First-principles data

Ga2SSe2 (space group Cc); DFT-HSE06; electron effective mass 0.20 m₀
CaIr2In2 (space group P2_1/m); MACE-MPA-0 (machine-learned potential) (remark: without LO-TO splitting); highest phonon wavenumber at q = 0 (without LO–TO splitting) 181 1/cm
LaCuNiGe2 (space group I-4m2); MACE-MPA-0 (machine-learned potential); enthalpy of formation -0.62 eV per atom
Mg4Hg2STe5 (space group P3m1); DFT-HSE06; enthalpy of formation -0.65 eV per atom
IrNiSi (space group P4/nmm); rMS-RPBEl; near-Fermi-level density of states (DOS, window half-width ≈ 0.2 eV) 0.792 states/eV per atom
Ba2SrI6 (space group P-62m), uniaxial strain ∥ [11-20]: +1.6%; DFT-HSE06; computed lowest direct band-gap energy E_dir 3.777 eV; strain energy 0.675 meV atom⁻¹; applied uniaxial stress (σ > 0 for tension) 0.314 GPa
Ni4Cu5Al3 (space group P3m1); SOGGA (remark: doubtful: it includes the strain energy of another functional's geometry); enthalpy of formation -0.29 eV per atom
ordered In0.75Al0.25As (space group Pm), P1 configuration, 42% heteroatomic pairs; SCAN (remark: doubtful: it includes the strain energy of another functional's geometry); enthalpy of formation -0.37 eV per atom
Nb5Se4 (space group I4/m), +3% (110) biaxial strain; DFT-PBEsol; computed bandgap energy 0.00 eV [expt.: unstrained Nb5Se4 (I4/m): band gap 0 eV (a metal, no gap)]
Hf2ZnNi3Al2 (space group P3m1); MACE-MPA-0 (machine-learned potential); enthalpy of formation -0.56 eV per atom
Pt5NiAu4 (space group P4/mmm); BEEF-vdW (remark: doubtful); spin polarization around the Fermi energy -23.26 %
Pb4Hg2Se5Te (space group P-3m1); rVV10; average volume per atom 29.5 Å³ per atom